Simulation summary

formula & space group & theory & enthalpy of formation [eV per atom] & experiment \\
\hline
orthorhombic CsCuCl2 & Cmcm & r²SCAN+rVV10 & -1.48 & - \\
Hg2AlSBr2 & P-1 & r²SCAN+rVV10 & -0.80 & - \\
rhombohedral thallous chlorate & R3m & r²SCAN & -0.34 & TlClO3 (phase not stated): formation enthalpy = -134 kJ/mol, or -0.278 eV/atom (298 K) \\
orthorhombic PbGe2Se3 & Cmc21 & optB88-vdW & -0.34 & - \\
orthorhombic Ni3FeO4 & Fmmm & r²SCAN+U & -1.27 & - \\
monoclinic Cs2BaSiO4 & P21/m & r²SCAN & -2.63 & - \\
Li2HgSiO4 & I-42m & r²SCAN & -2.13 & - \\
tetragonal Ni2MnGa & I4/mmm & r²SCAN & -0.39 & Ni2MnGa (Fm-3m): formation enthalpy = -119.2 kJ/mol (298 K, direct reaction calorimetry) \\
trigonal OsBeGe & P3212 & r²SCAN & -0.17 & - \\
hexagonal WAl3B8 & P6/mmm & r²SCAN & -0.01 & - \\
MgAl2Te4 & Fd-3m & r²SCAN+rVV10 & -0.61 & - \\
B2 IrAl & - & r²SCAN & -1.03 & formation enthalpy = -185.5 kJ/mol (powder, direct synthesis calorimetry) \\
OsReO6 & Fm-3m & r²SCAN & -1.43 & - \\
cubic La2Yb2Sb3 & I213 & r²SCAN & -1.27 & - \\
trigonal In2MoS2 & P-3m1 & r²SCAN+rVV10 & -0.58 & - \\
orthorhombic Li3Au2I5 & C222 & r²SCAN+rVV10 & -0.81 & - \\